First-principles data

With PET-MAD-S 1.6 (machine-learned potential), we obtain for AlSb in F-43m a volume of 29.6 Å³/atom. When AlSb (F-43m) is measured, the volume is 28.86 Å³/atom (diffraction).

With PBE+D3(BJ), we obtain for MgSiO3 in No. 167 (remark: doubtful) a hole mass (harmonic mean over directions) of 3.097 m_e.

Calculations on BaCu2As2 in No. 139 with r2SCAN yield a density of 6.619 g/cm³, a mean distance to the nearest neighbour of 2.645 Å, a lattice constant a of 4.208 Å, a lattice constant c of 11.74 Å and a mean distance from the As site to its 4 nearest neighbours of 2.453 Å. Experiment gives it a = 4.445, c = 10.073 Å (ThCr2Si2 type, single crystal, 300 K, single-crystal X-ray diffraction).

Calculations on hexagonal InGaO3 (-1.6% uniaxial strain along [0001]) with PBEsol yield a lowest optical phonon at the zone centre (negative if imaginary) of 83.46 cm⁻¹, a mean lattice thermal conductivity at 300 K of 20.15 W/(m K), a lattice thermal conductivity across the c axis at 300 K of 20.30 W/(m K), a lattice thermal conductivity along the c axis at 300 K of 19.85 W/(m K) and a mean lattice thermal conductivity at 300 K with a single isotope of each element of 20.22 W/(m K).

Calculations on rock-salt ScSb in Fm-3m with LDA yield a density of states within about 0.2 eV of the Fermi level of 0.185 states/eV per atom, a mean Fermi velocity of 6.789 10⁵ m/s, a Drude plasma energy (mean over directions) of 2.998 eV and a resistivity times mean free path, ρλ (mean over directions) of 37.68 10⁻¹⁶ Ω m².

Calculations on CdSnF6 in No. 148 with PBEsol yield a lattice constant a of 5.371 Å, a lattice constant c of 14.75 Å, a density of 4.666 g/cm³ and a mean distance to the nearest neighbour of 2.013 Å. Measurements on it find a = 5.37, c = 14.47 Å (diffraction).

With PBEsol, we obtain for NaAlSi in No. 129 (at 4 GPa) a bulk modulus of 60 GPa.

Calculations on rock salt CaO in No. 225 (on the lattice of CdO) with PBEsol yield a mean distance to the nearest neighbour of 2.351 Å and a mean distance from the Ca site to its 6 nearest neighbours of 2.351 Å.